Calculated properties

At the LAK level, chalcopyrite CdSnAs₂ shows a ΔEf of -0.21 eV atom⁻¹. Experiment gives CdSnAs2 (I-42d) a formation enthalpy of -60.7 kJ/mol.

At the PBE+D3 level, langbeinite-type Tl₂Cd₂(SO₄)₃ (remark: D3 may have made this false) shows a ΔEf of -1.39 eV atom⁻¹.

According to DFT-r2SCAN, Sb₂O₅ in #15 has a ΔEf of -1.42 eV atom⁻¹. In the lab, Sb2O5 (C2/c) shows a formation enthalpy of -971.9 kJ/mol (298 K, Barin thermochemical tables).

According to revTPSS, cubic Laves phase LaAl2 in Fd-3m has a ΔEf of -0.51 eV atom⁻¹. Experimentally, it has a formation enthalpy of -36 kcal/mol, or -0.52 eV/atom (298 K).

According to DFT-PBEsol, Ag₇PbP₃S₁₂ in #14 has a ΔEf of -0.23 eV atom⁻¹.

According to PBE0, NiSO4·H2O in C2/c has a ΔEf of -1.40 eV atom⁻¹.

According to r2SCANh, wurtz-kesterite Li₂ZnSnSe₄ has a ΔEf of -0.98 eV atom⁻¹.

At the r2SCANh level, orthorhombic CaCl₂ in #58 shows a ΔEf of -2.76 eV atom⁻¹. In the lab, it shows a formation enthalpy of -795.4 kJ/mol (quoted from a thermochemical compilation).

According to SCAN, alpha-P4S3 in Pnma has a ΔEf of -0.17 eV atom⁻¹. In experiments on it, the formation enthalpy is -37 kcal/mol (298 K).

At the optB86b-vdW level, VCl₃ in #148 shows a ΔEf of -1.47 eV atom⁻¹. Experiment gives it a formation enthalpy of -137 kcal/mol (298 K).

According to DFT-r2SCAN, elpasolite Cs₂AgBiCl₆ has a ΔEf of -1.59 eV atom⁻¹.

At the DFT-r2SCAN level, chalcopyrite AgAlSe₂ shows a ΔEf of -0.74 eV atom⁻¹.

According to revTPSS, Cu₃N in #221 has a ΔEf of 0.45 eV atom⁻¹. In experiments on it, the formation enthalpy is 17.78 kcal/mol (298 K).

According to DFT-PBEsol, LaPdBi in #216 has a ΔEf of -0.99 eV atom⁻¹.

According to DFT-r2SCAN, 3R-AgInO₂ has a ΔEf of -1.25 eV atom⁻¹.

According to r2SCAN+D3, IrS2 in Pnma has a ΔEf of -0.54 eV atom⁻¹. In the lab, IrS2 (Pnma) shows a formation enthalpy of -33 kcal/mol (298 K).

At the BLYP level, skutterudite CoP₃ shows a ΔEf of -0.38 eV atom⁻¹. In the lab, it shows a formation enthalpy of -65 kcal/mol (298 K).

According to vdW-DF2, Sr(OH)₂ in #62 has a ΔEf of -1.99 eV atom⁻¹. Experimentally, it has a formation enthalpy of -968.9 kJ/mol (298 K).

According to BEEF-vdW, with its ensemble's spread, monoclinic TaNi₃ has a ΔEf of -0.34 eV atom⁻¹.

According to vdW-DF-cx, Cs₂In₂(Te₄O₁₀)(TeO₃)₂ in #2 has a ΔEf of -1.34 eV atom⁻¹.

According to r2SCAN+D4, olivine-type LiMgPO₄ has a ΔEf of -2.81 eV atom⁻¹.

According to DFT-PBEsol, RhGa₃ in #136 has a ΔEf of -0.43 eV atom⁻¹. Measurements on RhGa3 (P42/mnm) find a formation enthalpy of -179 kJ/mol, or -0.465 eV per atom (by direct synthesis calorimetry).

According to r2SCAN+rVV10, B1 LaS has a ΔEf of -2.47 eV atom⁻¹. Measurements on LaS (Fm-3m) find a formation enthalpy of -472.4 kJ/mol (cubic, 298 K).

At the OFR2 level, BiPS₄ in #73 shows a ΔEf of -0.33 eV atom⁻¹.

According to revPBE+D3, monoclinic Ba₂TiO₄ has a ΔEf of -3.00 eV atom⁻¹. In experiments on Ba2TiO4 (P21/c), the formation enthalpy is -2243 kJ/mol.

According to MS2, willemite-type Zn₂GeO₄ has a ΔEf of -1.59 eV atom⁻¹.

According to PBE0, BaAl₄Se₇ in #7 has a ΔEf of -1.28 eV atom⁻¹.

According to r2SCAN0, YAP (YAlO₃) has a ΔEf of -3.71 eV atom⁻¹. As measured, it has a formation enthalpy of -1813.4 kJ/mol, or -3.7589 eV/atom (perovskite, 298 K).

According to r2SCAN-L, Cu12Sb4S13 in I-43m has a ΔEf of -0.29 eV atom⁻¹. As measured, it has a formation enthalpy of -929.8 kJ/mol (powder, 298 K, EMF with a Cu+ solid electrolyte).

At the HSEsol level, OsO₄ in #15 shows a ΔEf of -0.77 eV atom⁻¹. In experiments on it, the formation enthalpy is -393.98 kJ/mol (298 K).

At the BEEF-vdW, with its ensemble's spread level, delta-AuSn in #194 shows a ΔEf of -0.14 eV atom⁻¹. In experiments on it, the formation enthalpy is -30.5 kJ/mol, or -0.158 eV per atom (at 273 K, by metal solution calorimetry).

According to DFT (LDA), La₃Ni in #62 has a ΔEf of -0.17 eV atom⁻¹. In the lab, it shows a formation enthalpy of -52.1 kJ/mol.